Crystal; Space group; Case; Functional; Result; observed
rhombohedral RbBiF6; R-3; (11-20) facet, 15.7 Å thick layer; HSE06; calculated E_gap 5.29 eV; -
monoclinic Si5CGe4; Cm; -; r2SCAN; density of states N(E) averaged over approximately EF ± 0.2 eV 0.039 states/eV per atom; -
tetradymite-type Sb2SeTe2; R-3m; tellurium-site sulfur (S(Te)), 1 out of 14; HSE06+D3(BJ); "calculated width of the largest electronic gap close to EF 0.501 eV; calculated energy separation between the highest filled and lowest empty states 0.501 eV"; undoped Sb2SeTe2 (R-3m): band gap 0.34 eV (296 K, optical transmission)
trigonal B4P3As; P3m1; neutral boron vacancy (V(B)) (site 3 of 4), vs. pure elements, 32 atoms/cell; r2SCAN; formation enthalpy 2.41 eV; -